Formula & Space group & Case & Theory & Remark & Result & measured \\
\hline
trigonal Te & P3₁21, no. 152 & under biaxial strain of -2% in the (0001) plane & CHGNet 0.3.0 (machine-learned potential) & doubtful: it relaxed to a cell whose proportions differ from the given one's by over 8%; without LO-TO splitting & top zone-centre optical mode 152 cm^-1 & unstrained Te (P3221): highest zone-centre phonon 141 cm⁻¹ (Raman at room temperature) \\
trigonal SnSi₅C₆ & P3m1, no. 156 & - & TPSS & - & electron effective mass m* 0.44 m_e & - \\
cubic GeTe & Fm-3m, no. 225 & - & DFT (PBEsol) & - & volume 25.8 Å³ per atom & volume 26.81 Å³/atom (diffraction) \\
trigonal ordered Ga₀.₅Al₀.₅N & P3m1, no. 156 & - & DFT (PBE) & - & minimum optical phonon frequency ω_min at the Γ point (imaginary modes negative) 182.8 cm^-1; orientationally averaged electronic relative permittivity ε_r,∞ 5.158; long-wavelength refractive index n_∞ averaged over polarisation directions 2.271; double refraction (n_e − n_o) 0.038 & Ga0.5Al0.5N (alloy, P63mc): electronic permittivity 4.4 (film, in the basal plane, infrared ellipsometry) \\
chalcopyrite NaPN₂ & I-42d, no. 122 & under biaxial strain of -0.8% in the (001) plane & DFT (PBE) & - & strain energy 0.892 meV per atom; ⟨σ_∥⟩ (tension positive) -1.612 GPa & - \\
monoclinic ZnSnO₃ (zinc tin oxide) & C2/m, no. 12 & -1% uniaxial deformation along [010] & DFT (PBE) & doubtful & hole effective mass m_h* harmonically averaged over directions 2.893 m_e & - \\
orthorhombic W₂MoVS₈ (tungsten molybdenum vanadium sulfide) & Pmm2, no. 25 & -1% uniaxial deformation along [001] & PBE+D3(BJ) & - & lattice constant a 3.157 Å; unit cell dimension b 11.90 Å; unit-cell edge length c 5.409 Å; D_calc 6.303 g cm⁻³; mean distance to the closest neighbouring atom 2.373 Å; minimum first-shell distance around Mo 2.376 Å & - \\
monoclinic Sn₄SSeTe₂ & Pm, no. 6 & - & DFT (r2SCAN) & - & electron effective mass m* 0.18 m_e & - \\
hexagonal ReAsF & P-6m2, no. 187 & at 1 GPa & DFT (LDA) & - & average DOS within approximately ±0.2 eV of the Fermi level 0.669 states/eV per atom & - \\
trigonal TaWSe₃Te & P3m1, no. 156 & -1.6% uniaxial deformation along [11-20] & PBE+D3(BJ) & - & volume 21.4 Å³ per atom & - \\
tetragonal Pb₂Cs₂Cl₃Br₃ & P-4m2, no. 115 & at 2 GPa & DFT (r2SCAN) & - & volume 36.5 Å³ per atom & - \\
Co2Pd2GeSi3 & Pm & - & DFT (PBE) & - & average DOS within approximately ±0.2 eV of the Fermi level 0.307 states/eV per atom & - \\
tetragonal InSb (indium antimonide) & P4/mmm, no. 123 & - & SCAN & - & average DOS within approximately ±0.2 eV of the Fermi level 0.523 states/eV per atom; average Fermi velocity 11.09 10⁵ m/s & - \\
Fe5Co2Pt2Ni & P4/mmm & - & DFT (LDA) & - & average DOS within approximately ±0.2 eV of the Fermi level 0.851 states/eV per atom; spin polarization near E_F -55.46 %; max. atomic spin moment m_s 2.687 Bohr magnetons & - \\
monoclinic In₂GaAl₃Sb₆ (indium gallium aluminum antimonide) & Cm, no. 8 & - & MACE-MPA-0 (machine-learned potential) & - & minimum optical phonon frequency ω_min at the Γ point (imaginary modes negative) 39.25 cm^-1 & - \\
orthorhombic Li₂TiO₃ (lithium titanium oxide) & Immm, no. 71 & - & TASK & - & calculated bandgap 2.96 eV & - \\
monoclinic Rb-Y-Al compound RbYAl₈ & C2/m, no. 12 & - & PET-OMAD-S (machine-learned potential) & without LO-TO splitting & top zone-centre optical mode 377 cm^-1 & - \\
NbMoS2Se2 & P3m1 & - & rev-vdW-DF2 & - & average DOS within approximately ±0.4 eV of the Fermi level 0.431 states/eV per atom & - \\
ordered ZrS₀.₂₅Se₁.₇₅ & - & two-dimensional crystal, +1.5% in-plane biaxial strain & HSE06@PBE & - & calculated bandgap 1.60 eV & - \\
monoclinic InAlO₃ (indium aluminum oxide) & C2/m, no. 12 & - & MACE-MPA-0 (machine-learned potential) & without LO-TO splitting & top zone-centre optical mode 741 cm^-1 & - \\
BaSrO2 & R-3m & -4.5% biaxial strain in the (0001) plane & GW (G0W0@PBE) & - & calculated minimum direct energy gap 3.808 eV & - \\
trigonal ordered In₀.₂₅Ga₀.₇₅Se & P3m1, no. 156 & under biaxial strain of -1% in the (0001) plane & PBE+D3(BJ) & - & lattice constant a 3.798 Å; unit-cell edge length c 16.17 Å; D_calc 5.260 g cm⁻³; mean distance to the closest neighbouring atom 2.510 Å; minimum first-shell distance around Ga 2.452 Å; distance from gallium to the furthest atom in its first coordination sphere 2.611 Å & - \\
chalcopyrite ZnGeAs₂ & - & under biaxial strain of +3% in the (001) plane & SevenNet-l3i5 (machine-learned potential) & - & volume 24.1 Å³ per atom & unstrained ZnGeAs2 (I-42d): volume 22.40 Å³/atom (diffraction) \\
rhombohedral Sc₂InGaO₆ (scandium indium gallium oxide) & R3, no. 146 & - & DFT (PBEsol) & - & lattice constant a 5.291 Å; unit-cell edge length c 13.97 Å; D_calc 5.448 g cm⁻³; mean distance to the closest neighbouring atom 2.015 Å; minimum first-shell distance around O 1.962 Å; distance from oxygen to the furthest atom in its first coordination sphere 2.261 Å & - \\